Simulation summary

Task: estimate the r2SCANh result for the Mg$_2$Zn$_2$S$_3$Se (11$\bar{2}$0) surface (space group P3m1, trigonal) (7.9 Å film).
Answer: electron affinity 2.83 eV

Q: What does HSE06 hybrid DFT give for an atomically thin sheet of WMoS$_4$?
A: The electron affinity is 4.10 eV.

Q: What does r2SCAN meta-GGA give for an atomically thin sheet of rhombohedral chromic chloride (2 layers)?
A: The electron affinity is 4.95 eV.

Q: What does RPBE give for the (100) surface of beta-Ga2O3 (space group C2/m) (17.9 Å film)?
A: The electron affinity is 4.51 eV.
Measurements on it find an electron affinity of 4 eV (single crystal, (100) face, photoemission spectroscopy).

Q: What does PBE+D3 give for the Ga$_2$PAs (100) surface (space group C2/m, monoclinic) (19.7 Å film)?
A: The electron affinity is 4.52 eV.

Task: estimate the HSE06@PBE result for a sheet of In2SeS (space group R3m) (1 layer) (remark: doubtful).
Answer: electron affinity 4.28 eV

Task: estimate the DFT (PBE) result for the sodium yttrium chloride (11$\bar{2}$0) surface (space group R$\bar{3}$, rhombohedral) (14.1 Å film).
Answer: electron affinity 2.54 eV

Task: estimate the DFT-LDA result for the K$_2$PtC$_2$ (11$\bar{2}$0) surface (space group P$\bar{3}$m1, trigonal) (10.2 Å film).
Answer: electron affinity 1.59 eV

Task: estimate the DFT (PBEsol) result for the ZnSiAsSb (11$\bar{2}$0) surface (space group R3m, rhombohedral) (4.1 Å film).
Answer: electron affinity 4.32 eV

Task: estimate the DFT-LDA result for an atomically thin sheet of 3R-tungsten(IV) sulfide (4 layers) (remark: doubtful).
Answer: electron affinity 4.15 eV

Q: What does optB88-vdW give for the (100) face of stishovite (silicon(IV) oxide) (space group P4$_2$/mnm, tetragonal) (10.6 Å film)?
A: The electron affinity is 4.42 eV.
Experimentally, SiO2 (amorphous) has an electron affinity of 0.9 eV (300 K, approximate).

Q: What does vdW-DF give for the NaCl-type strontium monotelluride (110) surface (9.4 Å film)?
A: The electron affinity is 1.92 eV.
When SrTe (Fm-3m) is measured, the electron affinity is 2.4 eV (temperature dependence of conductivity and thermionic emission).